Calculated properties

Q: What does HISS give for stannite Cu2ZnGeSe4 (biaxial ε∥ = -1%, (001) plane)?
A: The calculated smallest direct gap is 1.451 eV, the strain-induced change in total energy is 1.244 meV atom⁻¹ and the average of the two in-plane principal stresses (tension taken as positive) is -0.921 GPa.
Experimentally, unstrained Cu2ZnGeSe4 (I-4) has a band gap of 1.38 eV (powder, diffuse reflectance).

Task: estimate the r²SCAN result for BaMg2O3 in Immm, No. 71 (pressure: 8 GPa).
Answer: calculated smallest direct gap 4.135 eV

Task: estimate the HSE result for LaTiNi2Zn in I-4m2 (remark: without LO-TO splitting).
Answer: highest Γ-point phonon frequency 224 1/cm

Q: What does PET-MAD-S 1.6 (machine-learned potential) give for TiZn3Ga3 in R-3m, No. 166?
A: The mean atomic volume is 16.5 Å3/atom.

Task: estimate the PET-MAD-S 1.6 (machine-learned potential) result for delafossite CuAlO2 in R-3m (-3% biaxial strain in the (11-20) plane).
Answer: mean κ_lat (T = 300 K) 68.15 W/(m·K), κ_lat ⊥ c at room temperature 61.93 W/(m·K), c-axis lattice thermal conductivity at room temperature 80.58 W/(m·K) and average lattice thermal conductivity of the isotopically pure crystal at room temperature 69.55 W/(m·K)
In experiments on unstrained CuAlO2 (delafossite, R-3m), the thermal conductivity is 3.5 W/(m K) (298 K) and the thermal conductivity is 3.5 W/(m K) (298 K, bulk material).

Q: What does vdW-DF3-opt1 give for InN in F-43m, No. 216 (biaxial ε∥ = -3%, (110) plane) (remark: without LO-TO splitting)?
A: The highest Γ-point phonon frequency is 476 1/cm.
Experiment gives InN (F-43m) a highest zone-centre phonon of 457 cm⁻¹ (film, Raman scattering).

Task: estimate the LDA result for PdGa in P213.
Answer: mean atomic volume 14.1 Å3/atom
When it is measured, the volume is 14.68 Å³/atom (295 K, diffraction).

Task: estimate the r²SCAN result for GeO2 in I-4m2, No. 119.
Answer: ε(0) 4.7
Experiment gives GeO2 (phase not stated) a static permittivity of 7.44 (in the basal plane, 298 K, infrared).

Q: What does r²SCAN+D3(BJ)-ATM give for Sc2AsTe in P63/mmc, No. 194 (biaxial ε∥ = -2%, (0001) plane)?
A: The density of electronic states g(E) within roughly 0.2 eV on either side of the Fermi level is 0.502 states/eV per atom, the strain-induced change in total energy is 8.272 meV atom⁻¹ and the average of the two in-plane principal stresses (tension taken as positive) is -3.052 GPa.

Task: estimate the r²SCAN+D3(BJ) result for InAl6N7 in R3m, No. 160 (uniaxial strain ε = +0.5% along [0001]).
Answer: strain-induced change in total energy 0.362 meV atom⁻¹ and uniaxial stress σ (positive in tension) 2.111 GPa

Task: estimate the HSE result for CaGa2Si2 in P-3m1, No. 164.
Answer: formation energy per atom -0.23 eV/atom

Q: What does GGA-PBEsol give for CdZnIn4O8 in R3m, No. 160 (biaxial ε∥ = +1.6%, (0001) plane)?
A: The strain-induced change in total energy is 5.050 meV atom⁻¹ and the average of the two in-plane principal stresses (tension taken as positive) is 3.779 GPa.

Q: What does r²SCAN give for Al5P4As in I-4m2, No. 119 (uniaxial strain ε = -2.4% along [100])?
A: The strain-induced change in total energy is 5.269 meV atom⁻¹ and the uniaxial stress σ (positive in tension) is -3.378 GPa.

Task: estimate the DD-RSH-CAM result for Sr2CdPSb in Cmc21, No. 36 (keeping the Sr2CdAsSb lattice).
Answer: calculated smallest direct gap 1.014 eV

Q: What does vdW-DF2 give for CaGeCl4 in C2/m, No. 12?
A: The mean atomic volume is 28.3 Å3/atom.

Q: What does GGA-PBEsol give for Ba2Bi2O7 in Imma, No. 74?
A: The shear modulus (VRH average) is 53.58 GPa, the Young's modulus E in the Hill approximation is 138.1 GPa, the Poisson's ratio (Hill) is 0.288, the longitudinal sound velocity vl (polycrystalline) is 4.914 km/s and the polycrystalline transverse sound velocity is 2.680 km/s.

Task: estimate the rVV10 result for Cu2CrBr6 in R-3, No. 148.
Answer: calculated density 4.942 g/cc, average nearest-neighbor distance 2.566 Å, length of lattice vector a 6.504 Å, cell parameter along the c axis 18.12 Å and average distance from the Cr site to its 6 nearest neighbors 2.540 Å

Q: What does GGA-PBEsol give for Fr4BiAsSb4 in Fmm2 (remark: doubtful: the gap is so narrow that the bands may be inverted)?
A: The electron effective mass m* is 0.50 m_e.

Task: estimate the r²SCAN+rVV10 result for TlBiTe2 in R3m, No. 160.
Answer: calculated smallest direct gap 0.742 eV

Task: estimate the r²SCAN result for tetragonal HfO2 (+2% uniaxial deformation along [110], cell otherwise fixed).
Answer: lowest zone-centre optic mode frequency (negative when imaginary) -29.26 1/cm, mean electronic dielectric constant ε∞ 4.730 and static refractive index n(0) averaged over directions 2.175
Experiment gives unstrained HfO2 (phase not stated) an electronic permittivity of 4 (from refractive index squared) and a refractive index of 1.95 (infrared).

Task: estimate the HSE06+D3(BJ) result for HfZrTiS6 in Cm, No. 8 (+2.4% uniaxial deformation along [010], cell otherwise fixed).
Answer: calculated band-gap energy 1.36 eV

Q: What does LDA give for SrMgZrPt2 in I-4m2, No. 119 (keeping the SrMgTiPt2 lattice)?
A: The density of electronic states g(E) within roughly 0.2 eV on either side of the Fermi level is 0.832 states/eV per atom.

Task: estimate the HSE result for PbO2 in C2/m, No. 12 (+3% uniaxial deformation along [010], cell otherwise fixed) (remark: doubtful).
Answer: calculated smallest direct gap 0.842 eV

Q: What does GGA-PBEsol give for V8NiPd in Cmmm?
A: The mean atomic volume is 12.9 Å3/atom.

Q: What does Stillinger-Weber (force field) give for CdHg3Te4 in I-42m, No. 121 (strained +2.25% in shear between [001] and [110])?
A: The lowest zone-centre optic mode frequency (negative when imaginary) is 56.30 1/cm.

Q: What does MACE-MPA-0 (machine-learned potential) give for Pt2CuSi in P4/mmm?
A: The bulk modulus B is 174 GPa.

Q: What does r²SCAN+D3(BJ) give for shcherbinaite (V2O5) (biaxial ε∥ = +3%, (100) plane)?
A: The mean atomic volume is 12.9 Å3/atom.
In experiments on unstrained V2O5 (Pmmn), the volume is 12.65 Å³/atom (diffraction).

Task: estimate the r²SCAN result for NaGeCl3 in R3c (+2.25% biaxial strain in the (0001) plane, other dimensions held).
Answer: strain-induced change in total energy 1.616 meV atom⁻¹ and average of the two in-plane principal stresses (tension taken as positive) 0.362 GPa

Task: estimate the r²SCAN result for Hf3TiCN3 in Pmmm, No. 47.
Answer: formation energy per atom -1.72 eV/atom

Task: estimate the r²SCAN result for BaCaMo2O8 in I-4, No. 82.
Answer: calculated density 4.617 g/cc, average nearest-neighbor distance 1.915 Å, length of lattice vector a 5.449 Å, cell parameter along the c axis 12.05 Å, average distance d_avg from Ca to the 8 nearest atoms 2.553 Å and average distance d_avg from Ba to the 8 nearest atoms 2.689 Å

Q: What does r²SCAN give for Hf5Mo in Cmmm?
A: The mean atomic volume is 21.1 Å3/atom.

Q: What does r²SCAN give for Pt4Si3Ge in Pm, No. 6?
A: The mean atomic volume is 15.4 Å3/atom.